TaV2N in C2/m, no. 12
functional: DFT (r2SCAN)
volume: 12.4 Å³ per atom

NbFeS5 in P21/m, sheet, 2 layers
functional: r2SCAN+rVV10
remark: doubtful: the cell isn't fully relaxed
work function: 4.92 eV

TiWNi2Si2(010) in P2_1/m, no. 11, 9.0 Å thick film
functional: HISS
remark: doubtful: it includes the strain energy of another functional's geometry
surface energy: 2.91 J/m²

SrPd4In in F-43m, neutral Pd-on-In antisite, 24-atom cell, from the pure elements
functional: DFT (r2SCAN)
defect formation energy: 1.29 eV

SrCaSi in P4/nmm
functional: DFT-LDA
calculated band gap: 0.27 eV

MnFeNiGa in F-43m, no. 216
functional: DFT-LDA
net moment: 1.00 μB per atom
experiment: saturation moment per atom = 0.8625 μB (5 K, SQUID magnetometry)

NpOI in P4/nmm, no. 129, freestanding sheet, number of layers: 2
functional: r2SCAN+D3(BJ)
remark: doubtful
density of states within about 0.2 eV of the Fermi level: 1.032 states/eV per atom
spin polarisation near the Fermi level: 100 %

Co2PtNi8 in C2/m, (100) surface, 18.4 Å film
functional: hybrid DFT (HSE06)
remark: doubtful: it includes the strain energy of another functional's geometry
surface energy: 1.39 J/m²